Computed values

monoclinic AgCuV10 (C2/m, monoclinic); r2SCAN meta-GGA; computed band gap: 0.00 eV
tetragonal TcLiRb2O4 (I-4, tetragonal); revPBE0; computed band gap: 2.76 eV
rhombohedral CrCaF6 (R-3m, rhombohedral), on the lattice of SrCrF6; MACE-MPA-0 (machine-learned potential); lowest optical phonon at the zone centre (negative if imaginary): -144.1 cm⁻¹
tetragonal AlTiCo2 (P4/mmm, tetragonal); PBEsol+SOC; density of states within about 0.2 eV of the Fermi level: 0.641 states/eV per atom; largest spin moment on one atom: 0.426 μB; largest orbital moment on one atom, in size: 0.013 μB [experiment: AlTiCo2 (Fm-3m): ordered moment = 0.35 μB (for Co)]